Computed values

- In4TeSe2S (space group Cm): HSE06@PBE calculated smallest direct gap 1.006 eV
- α-quartz BeF2 (space group P3121), (0001) surface, 5.2 Å film: HSE06@PBE calculated smallest direct gap 9.581 eV
- Sb2Se2Te (space group R3m), sheet, 3 layers: r2SCAN+D3(BJ) calculated smallest direct gap 0.165 eV
- monoclinic NaGeI3 (space group P21/m): PBE0@PBE calculated smallest direct gap 3.279 eV
- bulk Janus 3R-MoSSe, two-dimensional structure, 2 layers thick: HSEsol calculated smallest direct gap 1.700 eV
- MoO3-II: DFT (r2SCAN) calculated smallest direct gap 2.982 eV [lab value: MoO3 (orthorhombic alpha-MoO3, Pnma): smallest direct gap 3.2 eV (nanostructure, diffuse reflectance spectroscopy)]
- tetragonal GeO2 (100) (space group P43212), thickness t = 7.5 Å: hybrid DFT (HSE06) calculated smallest direct gap 4.472 eV [lab value: bulk GeO2 (rutile, P42/mnm): band gap 4.68 eV]
- monoclinic LuLaO3 (space group P21/m): HSE06@PBE calculated smallest direct gap 6.022 eV [lab value: LuLaO3 (perovskite, Pnma): optical gap 5.6 eV]
- AlN (space group F-43m), (110) surface, 6.2 Å film: hybrid DFT (HSE06) calculated smallest direct gap 3.886 eV [lab value: AlN (F-43m): smallest direct gap 5.93 eV (film, spectroscopic ellipsometry)]
- orthorhombic SiSn (space group Pmma): hybrid DFT (HSE06) calculated smallest direct gap 0.218 eV
- rhombohedral InZnScO4 (11-20) (space group R3m), thickness t = 3.4 Å: DFT-PBEsol calculated smallest direct gap 2.364 eV
- rhombohedral CdGeBr6 (space group R3), two-dimensional structure, 1L: r2SCAN+D3(BJ) calculated smallest direct gap 1.905 eV